B2 TlCl by LDA → electronic permittivity 6.35; vs experiment: electronic permittivity 5.1 (CsCl type, infrared reflectivity oscillator fit)
rutile OsO2 by RPBE → energy of formation -0.71 eV/atom; vs experiment: formation enthalpy -70.4 kcal/mol (298 K)
LaCuOSe (space group P4/nmm), geometry optimized with r2SCAN by HSE06 with spin-orbit coupling → calculated band gap 2.63 eV; vs experiment: band gap 2.8 eV (powder, diffuse reflectance absorption edge)
beta-UO3 by HSE06, corrected for spin-orbit coupling → energy of formation -3.25 eV/atom; vs experiment: formation enthalpy -1220 kJ/mol (β)
BaMn2P2 (space group I4/mmm) by r2SCAN+rVV10 → elastic constant C33 93.7 GPa, elastic constant C44 32.3 GPa, elastic constant C66 43.8 GPa
double perovskite Sr2YbNbO6 by LDA → volume 13.2 Å³/atom; vs experiment: volume 13.83 Å³/atom (295 K, diffraction)
scheelite-type PbWO4 (space group I4_1/a) by HSEsol (remark: of the electrons alone, at long wavelengths) → refractive index 2.11, birefringence 0.0575; vs experiment: refractive index 2.269 (stolzite, at 589 nm), size of the birefringence 0.08 (stolzite, at 589 nm)
Ba2YInTe5 (space group Cmc2_1), structure relaxed with r2SCAN+rVV10 by G0W0 from r2SCAN → calculated band gap 1.79 eV; vs experiment: band gap 1.36 eV (powder, diffuse reflectance)
antifluorite Na2S (space group Fm-3m) by r2SCAN0 → elastic constant C33 59.3 GPa, elastic constant C44 19.6 GPa, elastic constant C66 19.6 GPa; vs experiment: C44 21.3 GPa (antifluorite)
Cs2CrO4 (space group Pnma) by HSEsol → volume 20.6 Å³/atom; vs experiment: volume 20.71 Å³/atom (diffraction)
Y2Mo4O15 (space group P2_1/c) by LAK → lattice constant a 6.898 Å, lattice constant b 9.621 Å, lattice constant c 10.606 Å, cell angle β 105.46 degrees; vs experiment: a = 6.811, b = 9.583, c = 10.512 Å (monoclinic, single crystal, 293 K, single-crystal X-ray diffraction, on the paper's own axes)
Heusler Co2TiAl (space group Fm-3m) by r2SCANh → spin moment of Co 1.43 μB; vs experiment: ordered moment 0.35 μB (for Co)
half-Heusler HfPdSn by rVV10 → volume 21.9 Å³/atom; vs experiment: volume 20.83 Å³/atom (diffraction)
zincblende BeS by B3LYP → lattice constant a 4.898 Å; vs experiment: a = 4.865 Å (sphalerite, 298 K)
pretulite (ScPO4) by PBE → highest phonon at Γ with LO-TO splitting 1151 cm⁻¹
L12 NbRh3 by r2SCAN → energy of formation -0.58 eV/atom